Calculated properties

| formula | space group | case | method | V/N [Å³ per atom] | experimental value |
|---|---|---|---|---|---|
| GdRu4Sn6 | I-42m | - | DFT-r2SCAN | 21.1 | - |
| Tl4Cr8O25 | P1 | - | r2SCAN+U | 15.8 | - |
| HgPt(CN)2 | Immm | - | r2SCAN+D4 | 15.3 | - |
| MgPdTe | F-43m | - | DFT-r2SCAN | 21.4 | - |
| Li2GeO3 (lithium metagermanate) | P21/c | - | DFT-r2SCAN | 11.0 | Li2GeO3 (Cmc21): volume 10.66 Å³/atom (diffraction) |
| VMnB3 | Cmcm | - | DFT-r2SCAN | 8.0 | - |
| NaCaAu3P2 | R-3m | no spin | DFT-r2SCAN | 23.6 | - |
| RbVO3 (rubidium metavanadate) | P21/m | no spin | DFT-r2SCAN | 18.7 | RbVO3 (Pbcm): volume 17.18 Å³/atom (diffraction) |
| CuScTe2 | P3m1 | - | r2SCAN+rVV10 | 25.6 | - |
| BaGdCuSe3 | Cmcm | - | r2SCAN+rVV10 | 25.8 | volume 25.84 Å³/atom (153 K, diffraction) |
| CaMg2N2 (calcium magnesium nitride) | P-3m1 | - | r2SCANh | 13.0 | - |
| EuSO4 (europium(II) sulfate) | P-3m1 | - | DFT-r2SCAN | 15.0 | - |